Simulation summary

When ordered AgGaS1.5Te0.5 (C2) (-0.75% biaxial strain parallel to (010)) is calculated with DFT (PBEsol), the volume per atom is 22.8 Å³/atom.

We ran HISS on CuYSn (P63mc) and found that its volume per atom is 21.6 Å³/atom.

When AlTe (R3m) (at 3 GPa) is calculated with rev-vdW-DF2, the volume per atom is 28.6 Å³/atom.

We ran HSEsol on Ti2Pt3 (C2/m) and found that its volume per atom is 14.9 Å³/atom.

When Sc3AsS2Se4 (Cm) is calculated with HSE06+D3(BJ), the volume per atom is 21.5 Å³/atom.

When ordered In0.8Al0.2As (I-4m2) is calculated with PET-OMAD-S (machine-learned potential), the volume per atom is 27.1 Å³/atom.

We ran PET-OMat-S (machine-learned potential) on BeMg3STe3 (R3m) and found that its volume per atom is 28.3 Å³/atom.

We ran BEEF-vdW on TaHfVN3 (P-6) and found that its volume per atom is 11.2 Å³/atom.

When Mg2Y2LuIn (P-3m1) (+1.5% biaxial strain parallel to (0001)) is calculated with BLYP, the volume per atom is 27.9 Å³/atom.

We ran r2SCAN meta-GGA on w-boron nitride ([11-20] axis strained uniaxially by -3%) and found that its volume per atom is 5.8 Å³/atom. In experiments on unstrained BN (F-43m), the volume is 5.91 Å³/atom (diffraction).

When Y4ZrTa3As4 (C2/m) is calculated with r2SCAN meta-GGA, the volume per atom is 20.9 Å³/atom.

When AlB2-type zirconium diboride is calculated with PET-OMAD-S (machine-learned potential), the volume per atom is 10.1 Å³/atom. As measured, it has a volume of 10.18 Å³/atom (diffraction).

We ran DFT-LDA on PbSiGe6 (I-4) and found that its volume per atom is 23.1 Å³/atom.

We ran DFT (PBEsol) on CsTlCu2BrCl3 (P1) and found that its volume per atom is 30.9 Å³/atom.

When PtBa (P63/mmc) is calculated with OFR2, the volume per atom is 29.4 Å³/atom. As measured, it has a volume of 30.01 Å³/atom (293 K, diffraction).

When LuCuIn3 (I4mm) is calculated with WC, the volume per atom is 22.0 Å³/atom.

When PF5 (P63/mmc) (at 1.5 GPa) is calculated with r²SCAN+D3(BJ) (remark: doubtful: two programs disagree under rVV10), the volume per atom is 11.8 Å³/atom.

We ran r2SCAN meta-GGA on K2CaCdSb2 (P-4m2) ([100] axis strained uniaxially by +2.4%) and found that its volume per atom is 35.3 Å³/atom.

When AgSbTe (C2/m) is calculated with r²SCAN+D4+SOC, the volume per atom is 28.2 Å³/atom.

We ran DFT-LDA on ZrVRu2 (P4/mmm) and found that its volume per atom is 14.8 Å³/atom.

We ran DFT-LDA on Ba2CuAu (P63/mmc) (-0.75% uniaxial strain along [1-100]) (remark: doubtful: this method may have relaxed the cell to another structure than the given one) and found that its volume per atom is 33.9 Å³/atom.

When NbMo4Pt2Cu (P-4m2) is calculated with DFT (PBEsol), the volume per atom is 15.1 Å³/atom.

When AgGa7 (Fm-3m) is calculated with HSE06 hybrid DFT, the volume per atom is 18.2 Å³/atom.

We ran r²SCAN+SOC on ordered AuIn0.2Al0.8 (P4/mmm) and found that its volume per atom is 17.1 Å³/atom.